Simulation summary

- Hf₂NbCr₂N₅ [R3m, #160], (0001) plane strained biaxially by -2%: DFT-LDA unit-cell edge length a 3.005 Å, lattice constant c 36.70 Å, D_calc 10.83 g/cm3, mean NN distance 2.099 Å, minimum first-shell distance around Hf 2.169 Å, longest Hf–X distance (X = first-shell neighbor) 2.205 Å
- NiCu₂Al [P2/m, #10], (010) plane strained biaxially by +3.6%: DFT (PBEsol) unit-cell edge length a 4.321 Å, b-axis lattice constant 2.615 Å, lattice constant c 4.450 Å, D_calc 7.255 g/cm3, mean NN distance 2.525 Å, minimum first-shell distance around Cu 2.525 Å
- Ga₄P₂AsSb [Pmm2, #25], (100) plane strained biaxially by -1%: DFT (PBE) unit-cell edge length a 4.080 Å, b-axis lattice constant 8.042 Å, lattice constant c 5.678 Å, D_calc 4.791 g/cm3, mean NN distance 2.441 Å, minimum first-shell distance around P 2.407 Å
- Co4N [Pm-3m], +1.6% uniaxial strain along [111]: DFT (PBEsol) unit-cell edge length a 3.676 Å, D_calc 8.352 g/cm3, mean NN distance 1.986 Å, minimum first-shell distance around N 1.838 Å, longest N–X distance (X = first-shell neighbor) 1.838 Å, avg. transverse strain εT -0.539 % [observed: unstrained Co4N (Pm-3m): a = 3.738 Å]
- LiZnN [F-43m]: DFT (PBEsol) unit-cell edge length a 4.859 Å, D_calc 4.997 g/cm3, mean NN distance 2.104 Å, minimum first-shell distance around N 2.104 Å, longest N–X distance (X = first-shell neighbor) 2.104 Å [observed: a = 4.877 Å (C1_b, ordered), density = 4.61 g/cm³ (antifluorite type)]
- Mo₂N (dimolybdenum nitride) [R3̄m, #166], (0001) plane strained biaxially by -0.75%: DFT (PBE) unit-cell edge length a 2.879 Å, lattice constant c 15.04 Å, D_calc 9.501 g/cm3, mean NN distance 2.146 Å, minimum first-shell distance around N 2.146 Å, longest N–X distance (X = first-shell neighbor) 2.146 Å [observed: unstrained Mo2N (cubic, Fm-3m): density = 9.46 g/cm³ (298 K)]
- KLaHfTiO₆ [F4̄3m, #216], pressure: 12 GPa: r2SCAN meta-GGA unit-cell edge length a 7.850 Å, D_calc 6.871 g/cm3, mean NN distance 2.096 Å, minimum first-shell distance around Ti 1.914 Å, longest Ti–X distance (X = first-shell neighbor) 1.914 Å, ΔV/V0 -5.427 %
- AuHgPbP2 [Cm], -2.4% uniaxial strain along [001]: DFT (PBEsol) unit-cell edge length a 11.40 Å, b-axis lattice constant 3.234 Å, lattice constant c 12.25 Å, D_calc 10.16 g/cm3, mean NN distance 2.475 Å, minimum first-shell distance around Pb 2.911 Å